DFT results

tetragonal GaAgS2 was studied in N12, where its static permittivity equals 9.3. Experiment gives it a static permittivity of 8.37 (chalcopyrite).
Within r2SCAN, monoclinic AuKO2 [C2/m] is found to have a hole mass (harmonic mean over directions) of 1.653 m_e.
Within PBEsol, NaAlS2 [C2/c] is found to have a mean electronic relative permittivity of 4.287 and a long-wavelength refractive index (mean over directions) of 2.071.
Within r2SCAN, monoclinic SnZn2Cs2Te4 [C2/m] (lattice parameters set to Cs2Cd2SnTe4 values) is found to have a lowest optical phonon at the zone centre (negative if imaginary) of 19.41 cm⁻¹.
Within PBEsol, orthorhombic HfGeO4 [Pmn2_1] is found to have a density of 8.340 g/cm³, a mean distance to the nearest neighbour of 1.882 Å, a lattice constant a of 3.283 Å, a lattice constant b of 5.936 Å, a lattice constant c of 6.438 Å and a mean distance from the Ge site to its 9 nearest neighbours of 2.467 Å.
rhombohedral AlGaNP [R3m] (-1% biaxial strain parallel to (0001)) was studied in PBEsol, where its energy relative to the unstrained cell equals 2.215 meV/atom and its mean in-plane stress, positive in tension equals -2.269 GPa.
tetragonal ZrO2 (+2% biaxial strain parallel to (100)) was studied in r2SCAN, where its lattice constant c equals 5.330 Å, its density equals 5.885 g/cm³, its mean distance to the nearest neighbour equals 2.068 Å, its shortest distance from Zr to its first shell of neighbours equals 2.056 Å, its longest distance from Zr to its first shell of neighbours equals 2.090 Å and its strain normal to the (100) plane equals -1.495 %. As measured, unstrained ZrO2 (tetragonal, P42/nmc) has a = 3.64, c = 5.27 Å and a density of 6.1 g/cm³ (high-temperature form).
Rb2HfCl2I4 [C2/m] (-0.5% uniaxial strain along [100]) was studied in HSE06, where its longest distance from Cl to its first shell of neighbours equals 2.426 Å.
trigonal PtRbO6Cl [P312] ([0001] axis strained by +1%, remaining dimensions unchanged) was studied in r²SCAN+rVV10, where its energy relative to the unstrained cell equals 0.320 meV/atom and its uniaxial stress, positive in tension equals 0.716 GPa.
monoclinic InZnPd10 [C2/m] was studied in PBEsol, where its lowest optical phonon at the zone centre (negative if imaginary) equals 94.13 cm⁻¹.
monoclinic Co3Sc2LuC6 [C2] was studied in PBEsol, where its energy of formation equals -0.41 eV/atom.
Within WC, rhombohedral NbBiCa2O6 [R-3] is found to have a calculated band gap of 2.06 eV.
monoclinic AlIn3N3Sb [Cm] was studied in PBEsol, where its lowest optical phonon at the zone centre (negative if imaginary) equals 71.97 cm⁻¹.
orthorhombic Cu3Ni [Pmmm] was studied in r2SCAN, where its lowest optical phonon at the zone centre (negative if imaginary) equals 133.5 cm⁻¹.
tetragonal CaRbCsH4 [I4mm] was studied in PBEsol+D3(BJ), where its bulk modulus equals 20 GPa.
monoclinic AuSbS2 [Pm] was studied in BEEF-vdW (remark: without LO-TO splitting), where its top optical phonon equals 362 cm-1.
orthorhombic HfSc2O2 [Immm] (lattice parameters set to Sc2HfN2 values) was studied in OFR2, where its density of states within about 0.2 eV of the Fermi level equals 0.693 states/eV per atom.
Ba2ScO3F [P4/nmm] (-2.4% uniaxial strain along [001]) was studied in HSEsol, where its calculated smallest direct gap equals 5.274 eV, its energy relative to the unstrained cell equals 3.383 meV/atom and its uniaxial stress, positive in tension equals -2.901 GPa.
IrRh2Al3 [P4/mmm] was studied in HSE06, where its energy of formation equals -1.30 eV/atom.
Within rVV10, MoTe2 [P63mc] is found to have a calculated smallest direct gap of 0.950 eV. In the lab, MoTe2 (P63/mmc) shows a smallest direct gap of 1.06 eV (spectroscopic ellipsometry).
D022 VPt3 [I4/mmm] (+1.5% uniaxial strain along [110]) was studied in r²SCAN+D3(BJ), where its net moment equals 0.26 μB/atom. When unstrained VPt3 (I4/mmm) is measured, the saturation moment per atom is 0.025 μB (4.2 K, high-field magnetization to 150 kOe).
Within r2SCAN, Sr3Sn2O7 [Cmmm] (remark: without LO-TO splitting) is found to have a top optical phonon of 791 cm-1.
TiO2(B) [C2/m] (+1.5% uniaxial strain along [001]) was studied in r2SCAN, where its longest distance from O to its first shell of neighbours equals 2.160 Å and its mean transverse strain equals -0.466 %.
Within PBEsol, monoclinic Co2SbAsS2 [P2_1] is found to have a mean electron mass of 1.89 m_e.
Within PBEsol, Sc2InAlN4 [C2/m] is found to have a hole mass (harmonic mean over directions) of 0.637 m_e, a shear modulus (Hill average) of 129.0 GPa, a Young's modulus (Hill average) of 320.8 GPa, a Poisson's ratio (Hill average) of 0.244 and a longitudinal speed of sound in a polycrystal of 8.316 km/s.
orthorhombic Li2KSbSe2S2 [Fmm2] was studied in PBEsol, where its volume equals 24.9 Å³/atom.
orthorhombic Al3GaN2P2 [Cmm2] was studied in PBEsol, where its calculated band gap equals 0.00 eV.
Within PET-MAD-S 1.6 (machine-learned potential), tetragonal PbCdCu2S4 [I-42m] is found to have a bulk modulus of 67 GPa.
Mg2ScAl [P4/mmm] was studied in PBEsol, where its volume equals 20.2 Å³/atom.
monoclinic ReWMoS5Te [Cm] was studied in HSE06+D3(BJ), where its calculated band gap equals 0.00 eV.
tetragonal PdPt [I4_1/amd] was studied in MACE-MPA-0 (machine-learned potential), where its volume equals 15.5 Å³/atom.
tetragonal PbSr4Se5 [I4/m] was studied in MACE-MPA-0 (machine-learned potential), where its volume equals 31.1 Å³/atom.